Computed values

[DFT (r2SCAN)] CaHg3 in P6_3/mmc: V/N = 24.6 Å³/atom
[DFT (r2SCAN)] RhIrPd in Pmmn: Drude plasma frequency = 6.52 eV, Fermi velocity vF (rms) = 4.03 ×10⁵ m/s, λ × ρ0 = 5.20 ×10⁻¹⁶ Ω m², ħω_p,min = 5.77 eV, plasma frequency along the direction where it is highest = 7.20 eV, resistivity–mean free path product along the best axis = 4.35 ×10⁻¹⁶ Ω m²
[DFT (r2SCAN)] LaCuSi2 in Cmcm: V/N = 18.7 Å³/atom
[r2SCAN+rVV10] C16H15NOS in P1: V/N = 9.1 Å³/atom [experiment: volume 9.47 Å³/atom (90 K, diffraction)]